Computed values

Compound	Space group	System	Method	Remark	Result	measured
hexagonal close-packed Ar	-	-	HSE06+D3	doubtful: two programs disagree under rVV10	mean distance to the nearest neighbour 3.918 Å; lattice constant a 3.918 Å; lattice constant c 6.399 Å; shortest distance from Ar to another atom 3.918 Å	a = 3.76, c = 6.141 Å (β, hP2, below 83.8 K)
W₃S₂Se₄	P3m1, #156	+0.5% uniaxial strain along [11-20]	rev-vdW-DF2	-	hole mass (harmonic mean over directions) 0.920 m_e; energy relative to the unstrained cell 0.272 meV/atom; uniaxial stress, positive in tension 0.945 GPa	-
Cr2ZrS4	C2/m	spins ferromagnetic	r²SCAN	-	energy of formation -1.3 eV/atom	-
ordered In₀.₂Ga₀.₈Sb	Cm, #8	-	r²SCAN	doubtful: the gap is so narrow that the bands may be inverted	hole mass (harmonic mean over directions) 0.045 m_e	-
ZrTa₃	Fm3̄m, #225	-	PBEsol	-	bulk modulus 173 GPa	-
ZrTi₂Pt₃Si₃	P3m1, #156	-	r²SCAN	-	mean electron mass 0.51 m_e	-
VAu₃	Pm3̄m, #221	on the lattice of VPt3	HSE06	-	density of states within about 0.2 eV of the Fermi level 0.388 states/eV per atom; spin polarisation near the Fermi level 4.99 %; elastic constant C44 76.88 GPa; largest spin moment on one atom 2.675 μB	-
Ga₂S₃	I4₁md, #109	+2% uniaxial strain along [001]	mBJ	-	hole mass (harmonic mean over directions) 0.909 m_e	-
C₃₄H₂₀F₄O₂	P1̄, #2	-	HSE06+D3(BJ)	-	calculated band gap 1.7 eV	-
TaRu3O8	R-3	-	PBEsol	-	volume 10 Å³/atom	-
Sc₄C₃	I4̄3d, #220	-0.8% biaxial strain in the (110) plane	HSE06	-	calculated band gap 1.0 eV	-
SnClI	Pnma, #62	-	HSE06	-	calculated smallest direct gap 3.171 eV	-
Fe4Pd3Pt2	Imm2	-	r²SCAN	-	energy of formation -0.2 eV/atom	-
NaAgGa2Se4	I-42m	-	LDA	-	calculated band gap 0.3 eV	-
Al₃N₂P	Cmc2₁, #36	-	evGW0@PBEsol	-	calculated band gap 3.8 eV	-
Hg₇O₃Cl₂	Pbcm, #57	+2% biaxial strain in the (001) plane	HSE06	-	lattice constant a 6.690 Å; lattice constant b 12.02 Å; lattice constant c 14.30 Å; density 8.800 g/cm³; mean distance to the nearest neighbour 2.243 Å; shortest distance from O to its first shell of neighbours 2.032 Å	Hg7O3Cl2 (Pbcm): a = 6.471, b = 11.796, c = 13.89 Å (diffraction, on the paper's own axes)
NaPdSb	P63/mmc	-	r²SCAN+SOC	doubtful	density of states within about 0.2 eV of the Fermi level 0.474 states/eV per atom	-
Sr₄In₂P	I4₁/amd, #141	-	PBEsol	-	energy of formation -0.5 eV/atom	-
Ag₃TeO₃F₃	R3, #146	-	r²SCAN+rVV10	-	energy of formation -1.1 eV/atom	-
RbTaCl6	R-3m	-	SCAN	-	hole mass (harmonic mean over directions) 2.182 m_e	-
Ag9Cu	P4/m	+3% biaxial strain in the (100) plane	LDA	-	density of states within about 0.2 eV of the Fermi level 0.275 states/eV per atom	-
ScNi₂Zn	P4/mmm, #123	on the lattice of TiNi2Zn	r²SCAN+rVV10	-	density of states within about 0.2 eV of the Fermi level 0.456 states/eV per atom; mean Fermi velocity 4.620 10⁵ m/s	-
La₃S₄	R3̄m, #166	-	optPBE-vdW	-	volume 29 Å³/atom	La3S4 (I-43d): volume = 23.76 Å³/atom (diffraction)
CaLaPt₂Ni₆B₂	P6/mmm, #191	+2% biaxial strain in the (0001) plane	PBEsol	-	calculated band gap 0.0 eV	-
Cd3Zn2Se3Te2	R3m	at 4 GPa	PBEsol	-	volume 21 Å³/atom	-
Ba₂CaTaO₆	C2/m, #12	-	SevenNet-0 (machine-learned potential)	-	volume 16 Å³/atom	-
MgAl₂Nb₆C₃	Cc, #9	-	HSE06	-	density of states within about 0.4 eV of the Fermi level 0.307 states/eV per atom	-
BaRuPtO₆	P312, #149	-	HSE06	-	largest spin moment on one atom 1.735 μB	-
Sc4AgNi2Hg	R-3m	-	r²SCAN	-	bulk modulus 101 GPa	-
Ba₂Sc₂O₅	Pbam, #55	-	HSE06	-	volume 16 Å³/atom	-
C₆H₅I₂N	P2₁2₁2₁, #19	-1% biaxial strain in the (010) plane	rVV10	doubtful	mean electron mass 2.24 m_e	-
La₃Pd₂O₇	I4/mmm, #139	-	r²SCAN	-	lattice constant a 4.018 Å; lattice constant c 20.52 Å; density 7.433 g/cm³; mean distance to the nearest neighbour 2.159 Å	-